Q: What does HSE06@PBE give for CdZnSSe in Pmm2?
A: The theoretical band gap is 1.94 eV.
Experiment gives Cd0.5Zn0.5S0.5Se0.5 (wurtzite, P63mc) a band gap of 2.45 eV (film, 300 K, optical transmission).